Simulation summary

zinc-blende AlN ([110] axis strained by -3%, remaining dimensions unchanged) was studied in AM05, where its theoretical band gap equals 3.01 eV. When unstrained AlN (zincblende, F-43m) is measured, the band gap is 5.34 eV.
Within r2SCAN meta-GGA, orthorhombic Ba2CuS3 (#71) is found to have a lattice constant a of 4.361 angstrom, a b-axis lattice constant of 4.823 angstrom, a lattice parameter c of 15.37 angstrom, a density ρ of 4.461 g/cm^3 and an average nearest-neighbor distance of 2.588 angstrom.
CsRbPdCl4 (Pmmm) was studied in DFT (PBEsol), where its E_f equals -1.44 eV/atom.
Within HSE06 hybrid DFT, InAl3P3Bi (P3m1) (at 1.5 GPa) is found to have a volume of 23.8 Å³ per atom.
Within r2SCAN meta-GGA, orthorhombic In2Al3P5 (#44) (at the lattice parameters of In2Al3As5) is found to have an average nearest-neighbor distance of 2.488 angstrom and an average distance from the P site to its 4 nearest neighbors of 2.532 angstrom.
rhombohedral Ba2AuO2I (#166) was studied in HSE06 hybrid DFT, where its theoretical band gap equals 3.47 eV.
Within DFT-LDA, monoclinic MgWO4 (#15) (remark: doubtful: it includes the strain energy of another functional's geometry) is found to have an E_f of -2.68 eV/atom. Measurements on MgWO4 (P2/c) find a formation enthalpy of -1517 kJ/mol, or -2.621 eV/atom (298 K, Kubaschewski's thermochemical tables).
Within GAM, Sr2MnO3 (Immm) is found to have a density of states N(E) averaged over approximately EF ± 0.4 eV of 0.127 states/eV per atom, a spin polarization near the Fermi level of -6.56 % and a largest local magnetic moment (spin contribution) of 3.798 Bohr magnetons.
Within rVV10, trigonal ZrSnSe3Te (#156) (at the lattice parameters of ZrTiSe3Te) is found to have a lowest zone-centre optic mode frequency (negative when imaginary) of 24.70 cm^-1.
Within r2SCAN meta-GGA, hexagonal NbTe (#187) is found to have a density of states N(E) averaged over approximately EF ± 0.2 eV of 0.670 states/eV per atom and a mean carrier speed at the Fermi energy of 4.478 10⁵ m/s.
rhombohedral Cs4ZnAsP (#160) was studied in r2SCAN meta-GGA, where its volume equals 44.6 Å³ per atom.
tetragonal K2CdPbO4 (#121) was studied in DFT (PBEsol) (remark: doubtful), where its hole effective mass (harmonic mean over directions) equals 2.942 m0.
Within DFT (PBEsol), tetragonal Sr2CuInO3S (#129) ((001) biaxial strain, ε = -0.8%) is found to have a lowest zone-centre optic mode frequency (negative when imaginary) of -48.36 cm^-1.
InGa3AsSb3 (Cm) was studied in MACE-MPA-0 (machine-learned potential) (remark: without LO-TO splitting), where its maximum zone-center phonon frequency (no LO-TO splitting) equals 138 cm^-1.
Within DFT-LDA, tetragonal WAg2Cu (#139) (at the lattice parameters of WRh2Cu) is found to have a density of states N(E) averaged over approximately EF ± 0.2 eV of 0.685 states/eV per atom and a mean carrier speed at the Fermi energy of 3.036 10⁵ m/s.
hexagonal Hf4AgGaN2 (#187) was studied in OFR2 (remark: doubtful: it includes the strain energy of another functional's geometry), where its E_f equals -1.13 eV/atom.
Within r2SCAN meta-GGA, NiAs-type BaO (+2.4% strain applied along the [1-100] axis) is found to have a total (electronic + ionic) dielectric constant of 24.5. As measured, unstrained BaO (Fm-3m) has a static permittivity of 31.1 (two-terminal capacitance at 1 MHz).
Within AM05, monoclinic Ba2AgAuO4 (#12) (at the lattice parameters of Sr2AgAuO4) is found to have a theoretical Eg (direct) of 1.368 eV.
Within rVV10, triclinic HgGaBr4 (#2) is found to have an E_f of -0.92 eV/atom.
cubic Cu3N (#221) was studied in r2SCAN meta-GGA, where its E_f equals 0.24 eV/atom. As measured, Cu3N (Pm-3m) has a formation enthalpy of 75 kJ/mol, or 0.194 eV/atom (298 K).
rhombohedral LuAgSSe (#166) ((11-20) biaxial strain, ε = +1.5%) was studied in PET-MAD-S 1.6 (machine-learned potential), where its elastic strain energy equals 1.733 meV per atom and its average in-plane normal stress (+ tensile, − compressive) equals 0.840 GPa.
Within r2SCAN meta-GGA, orthorhombic Hf2MoN3 (#71) is found to have a volume of 11.2 Å³ per atom.
CoPd5 (P-62m) (+1.5% biaxial strain in the (10-10) plane) was studied in PET-OMat-S (machine-learned potential), where its volume equals 15.0 Å³ per atom.
trigonal Lu3GeS2 (#164) was studied in PET-OMAD-S (machine-learned potential), where its bulk modulus B0 equals 67 GPa.